Simulation summary

Within HSE06, CsCl-type iron monosilicide (under biaxial strain of +3% in the (001) plane, other dimensions fixed) is found to have a computed band gap of 0.00 eV. As measured, unstrained FeSi (cubic B20, P213) has a band gap of 0.07 eV (single crystal, infrared reflectivity). Au3Ag2 (space group C2/m) was studied in PBEsol, where its density of states within about 0.2 eV of the Fermi level equals 0.265 states/eV per atom. Within HSE06, ordered In₀.₆Ga₀.₄P₀.₄Sb₀.₆ (space group R3m) (-0.5% uniaxial strain parallel to [0001]) is found to have a computed band gap of 0.00 eV. Within r2SCAN, Ga3In2P4Sb (space group Imm2) is found to have a formation energy of -0.35 eV per atom. the Rh-Au compound Rh₅Au₄ (space group I4/mmm) was studied in r2SCAN, where its volume equals 15.5 Å³ per atom. copper hafnium nitride (CuHf₃N₄) (space group Pm3̄m) was studied in BEEF-vdW, where its computed band gap equals 0.00 eV. Within PBEsol, silver copper thallium telluride (AgCuTl₂Te₄) (space group I4̄) is found to have a shear modulus (Hill average) of 14.23 GPa, a Young's modulus (Hill average) of 38.45 GPa, an elastic constant C11 of 53.84 GPa, an elastic constant C12 of 37.62 GPa, an elastic constant C13 of 37.27 GPa and an elastic constant C33 of 55.65 GPa. Within SevenNet-l3i5 (machine-learned potential), titanium nickel antimonide (TiNiSb) (space group P4/nmm) is found to have a volume of 16.6 Å³ per atom. As measured, TiNiSb (F-43m) has a volume of 16.92 Å³/atom (diffraction). MgP₂O₆ (magnesium metaphosphate) (space group P3̄1m) was studied in r2SCAN, where its mean electron effective mass equals 0.46 electron masses. barium iridium antimonide (BaIr₂Sb₂) (space group I4/mmm) was studied in PBEsol, where its bulk modulus equals 76 GPa. Within MACE-MPA-0 (machine-learned potential), HfGaAl (space group P4/nmm) is found to have an elastic constant C44 of 44.54 GPa, a Poisson's ratio (Hill average) of 0.263, a longitudinal speed of sound in a polycrystal of 4.699 km/s, a transverse speed of sound in a polycrystal of 2.663 km/s and an elastic Debye temperature of 340.0 K. AgAl4 (space group I4/mmm) was studied in r2SCAN, where its volume equals 16.2 Å³ per atom. CaYSbS (space group R3m) was studied in r2SCAN, where its formation energy equals -1.80 eV per atom. Within optB88-vdW, the Mg-Au-Ag compound Mg₂AuAg (space group P4/mmm) is found to have a formation energy of -0.44 eV per atom. zirconium vanadium carbide (ZrV₃C₄) (space group Pm3̄m) was studied in PBEsol, where its Poisson's ratio (Hill average) equals 0.216, its longitudinal speed of sound in a polycrystal equals 9.440 km/s, its transverse speed of sound in a polycrystal equals 5.682 km/s and its elastic Debye temperature equals 874.7 K. ordered MoS₀.₅Se₁.₅ (space group C2/m) was studied in LDA (remark: doubtful: it includes the strain energy of another functional's geometry), where its formation energy equals -0.53 eV per atom. magnesium beryllium zinc sulfide (MgBe₂Zn₂S₅) (space group R3m) was studied in TASK, where its mean electron effective mass equals 0.42 electron masses. the Ti-Pt-Pd compound Ti₆PtPd (space group Pm3̄) was studied in EAM (force field), where its volume equals 17.4 Å³ per atom. Within WC, ordered Sc₀.₅Al₀.₅N (space group Pmmn) (+1.5% uniaxial strain parallel to [100]) is found to have a computed band gap of 0.83 eV. Ni3Al (space group Fm-3m) was studied in optPBE-vdW, where its lowest optical phonon at the zone centre (negative if imaginary) equals 175.8 cm⁻¹. Within GW (G₀W₀@HSE06), chalcopyrite copper gallium sulfide ((001) plane strained biaxially by -0.75%) is found to have a computed smallest direct gap of 2.137 eV. In experiments on unstrained CuGaS2 (chalcopyrite, I-42d), the band gap is 2.5 eV. ordered LaSn₀.₅Ge₀.₅ (space group Pm) was studied in HSE06, where its density of states within about 0.4 eV of the Fermi level equals 0.582 states/eV per atom, its highest zone-centre vibration of the computed cell equals 164.2 cm⁻¹ and its energy of mixing from LaSn and LaGe in the Cmcm structure equals 20.46 meV/atom. MoRuNi2 (space group I4/mmm) was studied in r2SCAN, where its density equals 10.50 g/cm³, its mean distance to the nearest neighbour equals 2.565 Å, its lattice constant a equals 3.627 Å, its lattice constant c equals 7.562 Å and its mean distance from the Ru site to its 12 nearest neighbours equals 2.601 Å. BeHgGeTe4 (space group I-4) was studied in r2SCAN, where its lowest optical phonon at the zone centre (negative if imaginary) equals 44.19 cm⁻¹. beryllium mercury telluride (BeHg₃Te₄) (space group I4̄2m) was studied in LDA, where its volume equals 29.7 Å³ per atom. Within AK13, francium thallium scandium chloride (Fr₂TlScCl₆) (space group Fm3̄m) is found to have a computed smallest direct gap of 4.061 eV. Within PET-OMat-S (machine-learned potential), γ′-TiNi₃ is found to have a bulk modulus of 194 GPa. Within PBEsol, calcium iridium phosphide (CaIrP) (space group P6̄m2) is found to have a formation energy of -0.90 eV per atom. cerium silver oxide (CeAgO) (space group P4/nmm) was studied in PBEsol, where its transverse speed of sound in a polycrystal equals 2.042 km/s and its elastic Debye temperature equals 255.8 K. Rb₂LiAgThO₄ (space group Cm) was studied in r2SCAN, where its volume equals 17.7 Å³ per atom. the Zr-Co compound Zr₂Co (space group I4/mcm) was studied in PET-OMat-S (machine-learned potential), where its lowest optical phonon at the zone centre (negative if imaginary) equals 97.11 cm⁻¹. Within PET-OMAD-S (machine-learned potential), Ge₆SiC (space group P3m1) ((0001) plane strained biaxially by +0.75%) (remark: without LO-TO splitting) is found to have a highest zone-center phonon frequency of 613 cm⁻¹.